Simulation summary

According to PBEsol+DMFT, trigonal Au2 Co1 Cu1 Sn4 (#156) has a largest screened d-shell local moment in the paramagnetic phase of 0.208 Bohr magnetons, a largest instantaneous d-electron local moment of 1.391 Bohr magnetons and a mass enhancement factor of 1.210.
At the DFT (r2SCAN) level, Pd5Cu4 (I4/mmm) (-1% biaxial strain in the (100) plane) shows a c of 3.663 Å, a crystallographic density Dx of 10.84 g/cc, a mean NN distance of 2.620 Å, a distance from palladium to the closest atom in its first coordination shell of 2.616 Å, a maximum distance from Pd to its first-shell neighbors of 2.850 Å and a (100) out-of-plane strain of 1.115 %.
At the PBEsol+SOC level, tetragonal Co5 Si4 W1 (#123) shows a density of states within about 0.2 eV of the Fermi energy of 0.763 states/eV per atom, a highest spin magnetic moment among all atomic sites of 0.596 Bohr magnetons and a magnitude of the largest atomic orbital magnetic moment of 0.024 Bohr magnetons.
According to MACE-MPA-0 (machine-learned potential), tetragonal Co4 Fe5 Ni1 (#83) has a K0 of 199 GPa.
According to rVV10, triclinic Br1 Cd2 Cl3 O4 Pb4 (#1) (biaxial ε∥ = -1.5%, (010) plane) has a harmonic mean of the directional hole effective masses of 1.139 mₑ, a strain energy of 2.655 meV per atom and a mean biaxial stress (tension positive) of -1.272 GPa.
At the DFT (r2SCAN) level, YSc4GaN6 (P2/m) (+4.5% uniaxial strain along [100]) shows a calculated direct gap Eg,dir of 0.716 eV.
At the DFT (r2SCAN) level, orthorhombic Al1 Ir2 Sc2 (#71) shows a K0 of 154 GPa.
According to DFT (LDA), monoclinic O2 S3 Sr2 Y2 (#12) has a calculated direct gap Eg,dir of 2.213 eV.
According to DFT (r2SCAN), rhombohedral Al3 Nb2 Ni1 (#166) has a formation energy per atom of -0.57 eV/atom.
At the SOGGA level, hexagonal nickel monoselenide (#194) shows a density of states within about 0.2 eV of the Fermi energy of 0.587 states/eV per atom, a Fermi-surface average of vF of 4.329 10⁵ m/s, a modulus of rigidity (Hill average) of 33.51 GPa, a modulus of elasticity (Hill average) of 93.33 GPa, a single-crystal elastic constant C11 of 198.7 GPa and a single-crystal elastic constant C12 of 135.8 GPa.
As measured, unstrained Mn3 Sn1 (hexagonal, AB-stacked breathing kagome, P63/mmc) has an ordered moment of 3 μB (for Mn, neutron diffraction). At the hybrid DFT (HSE06) level, cubic Mn3 Sn1 (#225) (-4.5% [001] uniaxial strain, lateral dimensions fixed) (remark: not the ground state) shows a density of states within about 0.2 eV of the Fermi energy of 0.550 states/eV per atom, a spin polarization near EF of -67.43 % and a highest spin magnetic moment among all atomic sites of 4.276 Bohr magnetons.
At the r²SCAN+D3(BJ) level, monoclinic Hf2 Pt1 S2 Se4 (#8) (-1% uniaxial deformation along [001]) shows a volume of 23.1 A^3/atom.
According to HISS, tetragonal In3 La2 Pd4 Si1 (#115) has a calculated bandgap of 0.00 eV.
According to DFT (PBEsol), BaCaSn2O6 (P4/mmm) has a calculated bandgap of 1.24 eV.
At the DFT (r2SCAN) level, monoclinic C2 Ge3 Si3 (#6) (biaxial ε∥ = +0.5%, (001) plane) shows a volume of 16.3 A^3/atom.
At the PBEsol+D3(BJ) level, orthorhombic F5 Ga1 Zn1 (#71) (-1.5% uniaxial deformation along [100]) shows a calculated direct gap Eg,dir of 4.168 eV.